Calculated properties

compound & space group & functional & result & measured \\
\hline
BiMnO6Os & P312, #149 & r2SCAN+U & density 8.20 g cm⁻³ & - \\
NiB2 & Pmmn & DFT (PBE) & mean atomic volume 8.0 A^3/atom & - \\
CdMnO3 & Pnma & r2SCAN+U & formation enthalpy -1.62 eV/atom & - \\
BaLi2MgO8P2 & P-3, #147 & hybrid DFT (HSE06) & net spin moment 0.00 μB per atom & - \\
MnO6Pb2Re & I4mm, #107 & r2SCAN+U & net spin moment 0.00 μB per atom & - \\
Br5Li4Tl & I4/m, #87 & r2SCAN+rVV10 & mean atomic volume 24.3 A^3/atom & - \\
double perovskite F6KRb2Sc & Fm-3m, #225 & DFT (r2SCAN) & density 3.34 g cm⁻³; energy relative to the most stable decomposition products 10 meV per atom; cohesive energy 4.71 eV/atom & - \\
HP-Bi2O3 & P31c, #159 & DFT (r2SCAN) & mean atomic volume 16.1 A^3/atom & Bi2O3 (P-421c): volume = 16.88 Å³/atom (diffraction) \\